monoclinic ordered Ga1.5Al0.5O3 (Cm), at 8 GPa by PBE → theoretical band-gap energy 2.85 eV [measured: Ga1.5Al0.5O3 (alloy, monoclinic beta, C2/m): band gap 5.15 eV (film, XPS energy loss onset)]
LaPtIn (P-62m) by MACE-MPA-0 (machine-learned potential) → average volume per atom 24.3 Å³ per atom